LiGaMo2O8 (P-1): theory against experiment

Volume
- measured: 12.93 Å³/atom (293 K, diffraction)
- calculated, r2SCAN: 13.02 Å³/atom
- calculated, PBEsol: 12.93 Å³/atom
- calculated, r²SCAN+rVV10: 12.67 Å³/atom
- calculated, PET-MAD-S 1.6 (machine-learned potential): 12.95 Å³/atom